Computed values

crystal	symmetry	theory	V/N [Å^3/atom]	experiment
Cs<sub>2</sub>Cu<sub>2</sub>Sb<sub>2</sub>Se<sub>5</sub>	P-1, No. 2	r²SCAN+rVV10	30.2	volume 30.42 Å³/atom (diffraction)
Na2Ti2As2O	I4/mmm	r2SCAN	18.0	-